First-principles data

1. B3 calcium sulphide: TASK theoretical direct gap Eg,dir 5.707 eV; vs experiment: CaS (Fm-3m): smallest direct gap = 5.3 eV
2. In2PCl in P-6m2, 2 GPa: rev-vdW-DF2 (remark: doubtful: the gap is so narrow that the bands may be crossed or inverted) theoretical direct gap Eg,dir 0.023 eV
3. tungsten disulphide, two-dimensional crystal: HSE06@PBE theoretical direct gap Eg,dir 2.556 eV
4. gallium aluminum oxide Ga3AlO6 in Cm, 4 GPa: HSE06@PBE theoretical direct gap Eg,dir 4.508 eV; vs experiment: Al0.5Ga1.5O3 (alloy, monoclinic beta, C2/m): band gap = 5.15 eV (film, XPS energy loss onset)
5. cinnabar-type HgSe in P3221, +2.25% biaxial strain in the (0001) plane: GW (G₀W₀@PBE) theoretical direct gap Eg,dir 1.336 eV; vs experiment: unstrained HgSe (F-43m): band gap = 0.0 eV (zero-gap material)
6. zinc mercury sulfide ZnHgS2 in R3m: PBE0@PBE theoretical direct gap Eg,dir 2.010 eV
7. rocksalt sodium iodide: RPBE theoretical direct gap Eg,dir 3.634 eV; vs experiment: band gap = 5.9 eV (at an uncertain temperature)
8. NbPb3PO8 in R3m, keeping the Pb3VPO8 lattice: rev-vdW-DF2 theoretical direct gap Eg,dir 2.977 eV
9. zinc(II) selenide in F-43m, keeping the ZnS lattice: GW (G₀W₀@PBE) theoretical direct gap Eg,dir 3.166 eV; vs experiment: unstrained ZnSe (wurtzite, P63mc): band gap = 2.8 eV (300 K, direct)
10. ScGeSbTe4, sheet: PBEsol theoretical direct gap Eg,dir 0.348 eV
11. MgGeO3 in C2/m, +3% biaxial strain in the (001) plane, other dimensions held: HSE06@PBE theoretical direct gap Eg,dir 4.097 eV; vs experiment: unstrained MgGeO3 (Pbca): optical gap = 5.68 eV (polycrystal, 295 K, diffuse reflectance)
12. Ge3Si in P3m1: revPBE theoretical direct gap Eg,dir 0.200 eV